Simulation summary

| Compound | Symmetry | System | Method | Mean atomic volume [Å^3/atom] | measured |
|---|---|---|---|---|---|
| Ru$_4$Ir$_3$ | P6$_3$/mmc, no. 194 | non-spin-polarized | r²SCAN | 13.8 | - |
| ordered Hg$_{0.5}$Cd$_{0.25}$Zn$_{0.25}$S | I$\bar{4}$2m, no. 121 | - | HSE06+D3 | 23.2 | - |
| SbTeSe | C2/m | - | r²SCAN+D4 | 30.8 | - |
| Li$_7$W$_5$O$_{16}$ | Cm, no. 8 | - | r²SCAN | 10.1 | - |
| Al2SbP | R3m | - | r²SCAN+rVV10 | 24.6 | - |
| Cu2HgSiTeS3 | Cm | - | r²SCAN+rVV10 | 21.0 | - |
| MoIrSi | Pnma, no. 62 | - | r²SCAN | 14.2 | - |
| K$_2$AgNbS$_4$ | Fddd, no. 70 | - | r²SCAN | 28.0 | volume = 27.62 Å³/atom (diffraction) |
| LaMg$_4$Cu | P$\bar{6}$2m, no. 189 | - | r²SCAN | 23.3 | - |
| BaPd$_2$In | Pmmn, no. 59 | - | r²SCAN | 25.9 | - |
| Zn$_7$FeTa$_{16}$N$_{32}$ | P1, no. 1 | - | r²SCAN | 11.9 | - |
| Ba$_4$MgAg$_3$ | Pmm2, no. 25 | - | r²SCAN | 38.5 | - |
| Nd$_2$Cu$_3$Ga$_5$ | P$\bar{4}$m2, no. 115 | - | r²SCAN | 18.0 | - |
| SrTa2O6 | Pnma | - | r²SCAN | 13.2 | volume = 13.12 Å³/atom (diffraction) |
| Zr$_6$Ni$_{16}$Si$_7$ G-phase | - | - | r²SCAN | 12.7 | - |
| Sc2Rh5SiB2 | P4/mbm | - | r²SCAN | 12.9 | - |